## Pb1 Se4 Sn2 Zn1 [P2/m]
vdW-DF-C09 results
N(E) within ~0.2 eV of EF: 0.069 states/eV per atom

## S2 Sc2 Te1 [Immm]
rev-vdW-DF2 results
enthalpy of formation: -1.9 eV per atom

## ordered Mg0.25Zn0.75S [P3m1]
DFT (PBEsol) results
volume per atom: 20 Å^3/atom

## Hg1 Mg7 S6 Se2 [P3m1]
PET-MAD-S 1.6 (machine-learned potential) results
volume per atom: 24 Å^3/atom

## Mg3 O8 Si2 Sn1 [C2/m], +2% (100) biaxial strain
GW (G0W0@HSE06) results
calculated lowest direct bandgap: 4.715 eV

## Pr1 S2 Tl1 [R-3m], using the KPrS2 cell parameters
DFT (PBEsol) results
magnetic moment per atom: 0.5 μB per atom

## YbBiO2 [R-3m]
MACE-MPA-0 (machine-learned potential) results
lowest Γ-point phonon frequency excluding acoustic modes (imaginary reported as negative): -30.17 cm^-1

## Cd1 Cu2 S2 Si1 Te2 [C2]
LAK results
calculated Eg: 1.2 eV

## Al4 Nb2 Sc1 [I4/mmm]
PET-OMat-S (machine-learned potential) results
enthalpy of formation: -0.4 eV per atom

## As3 Ge2 Hg2 P1 [C2], C2 atomic arrangement with 42% mixed pairs
SevenNet-l3i5 (machine-learned potential) results
bulk modulus B: 58 GPa

## Pb5S4Se [I4/m]
DFT (r2SCAN) results
enthalpy of formation: -0.7 eV per atom

## Cr11 Li1 O17 [R3m]
PBE+U results
largest local magnetic moment (spin contribution): 3.390 μB

## Sb2S3 (antimony(III) sulfide) [P21/m]
OFR2 results
absorption edge at α = 10 μm⁻¹: 1.444 eV
reflectance R at λ = 589 nm: 48.91 %
n at 589 nm: 4.539
imaginary part of the refractive index at 589 nm: 2.203
n at 193 nm: 1.234
imaginary part of the refractive index at 193 nm: 1.796
measured: Sb2S3 (amorphous): refractive index 2.943 (at 800 nm, ellipsometry)

## N3 W4 [Cmmm]
DFT (PBEsol) results
enthalpy of formation: -0.2 eV per atom

## C14H30Cl2N4O8 [P1], under 3 GPa pressure
r2SCAN+D3(BJ) results
remark: doubtful: the cell isn't fully relaxed
volume per atom: 7 Å^3/atom
measured: C14H30Cl2N4O8 (P1) at ambient pressure: volume 8.63 Å³/atom (293 K, diffraction)

## O6 Sn1 Sr2 Zr1 [C2/m]
DFT (r2SCAN) results
volume per atom: 14 Å^3/atom

## Ag2 Cu1 Ge1 Se4 [I-4]
SevenNet-l3i5 (machine-learned potential) results
G_Hill: 11.12 GPa
E_Hill: 31.08 GPa
elastic stiffness coefficient c11: 61.00 GPa
elastic stiffness coefficient c12: 50.04 GPa
elastic stiffness coefficient c13: 44.95 GPa
elastic stiffness coefficient c33: 54.82 GPa

## AlO (aluminum(II) oxide) [P41212]
DFT (PBEsol) results
bulk modulus B: 99 GPa

## C9H5N [P-1]
RS-DDH results
calculated lowest direct bandgap: 5.281 eV

## C5 Si2 Ti1 V2 [P3m1], -0.5% (0001) biaxial strain
DFT (r2SCAN) results
lattice strain Δd/d0 of the (0001) planes: 0.357 %

## Ge2 Ni1 Pd1 [P21/m]
PET-OMat-S (machine-learned potential) results
bulk modulus B: 122 GPa

## cubic double perovskite Ba2UZnO6, +4.5% (001) biaxial strain, out-of-plane dimension fixed
DFT (r2SCAN) results
ΔE vs. the undeformed cell: 40.58 meV atom⁻¹
mean in-plane normal stress in the tension-positive convention: 8.139 GPa

## MgNi4Ga3 [R-3m], at 4 GPa
SCAN+rVV10 results
N(E) within ~0.2 eV of EF: 0.430 states/eV per atom

## Co1 F6 Rb2 [Fm-3m]
hybrid DFT (HSE06) results
calculated Eg: 2.3 eV